First-principles data

Formula & Symmetry & Case & Theory & Remark & Result & experiment \\
\hline
Mg$_5$ZnS$_2$Te$_4$ & P3m1 & -1.2% (0001) biaxial strain & PET-MAD-S 1.6 (machine-learned potential) & without LO-TO splitting & highest phonon wavenumber at q = 0 (without LO–TO splitting) 374 cm-1 & - \\
PbBi2SnO6 & R3 & - & HSE06 & - & D$_{calc}$ 8.633 g/cc; ⟨d$_{NN}$⟩ 2.154 Å; a-axis length 6.029 Å; c-axis lattice parameter 15.40 Å; average distance from the Sn site to its 6 nearest neighbors 2.102 Å & - \\
LaSi$_2$NbO$_8$ & I$\bar{4}$m2 & - & PBEsol & - & arithmetic mean of the Voigt and Reuss shear moduli 66.70 GPa; polycrystalline Young's modulus (Hill) 178.6 GPa; elastic constant C$_{11}$ 334.3 GPa; elastic constant C$_{12}$ 51.79 GPa; elastic constant C$_{13}$ 123.4 GPa & - \\
K$_2$CdBr$_2$Cl$_2$ & C2/m & - & LDA & - & lowest q = 0 optical phonon frequency ν$_{opt}$ (minus sign if imaginary) 58.38 cm-1 & - \\
ordered InP$_{0.75}$As$_{0.25}$ & R$\bar{3}$m & - & SCAN+rVV10 & - & D(E) averaged from about 0.2 eV below to about 0.2 eV above E$_F$ 0.464 states/eV per atom & - \\
ordered Ga$_{0.25}$Al$_{0.75}$Sb$_{0.75}$As$_{0.25}$ & Pmm2 & - & HSE06 & - & formation enthalpy -0.33 eV atom⁻¹ & - \\
SrLaCuGa & F$\bar{4}$3m & - & PBEsol & - & formation enthalpy -0.21 eV atom⁻¹ & - \\
ordered Mg$_{0.2}$Cd$_{0.2}$Hg$_{0.6}$O & P1 & - & LDA & doubtful: the cell and its end members may not have kept one structure & ΔH$_{mix}$ relative to MgCd$_4$O$_5$ (I$\bar{4}$) and MgHg$_4$O$_5$ (I$\bar{4}$) -3.399 meV/atom & - \\
ZnIn$_2$PbCl$_6$ & R3 & - & DD-RSH-CAM & - & calculated minimum direct band gap 4.376 eV & - \\
wolframite-type nickel molybdate & - & uniaxially strained by +1.2% along [100] & HSE06 & not the ground state & a-axis length 4.659 Å; unit-cell edge length b 5.663 Å; c-axis lattice parameter 4.835 Å; D$_{calc}$ 5.692 g/cc; ⟨d$_{NN}$⟩ 1.850 Å; shortest center-to-vertex distance in the O coordination polyhedron 1.771 Å & - \\
GaAl3N4 & P3m1 & -1.2% uniaxial strain along [0001] & HSE06 & - & calculated energy band gap 4.85 eV & GaAl3N4 (alloy, P63mc): band gap 5.2 eV (film, doped, 295 K, photoluminescence) \\
CsSbTeO6 & P312 & - & MACE-MPA-0 (machine-learned potential) & - & formation enthalpy -1.56 eV atom⁻¹ & - \\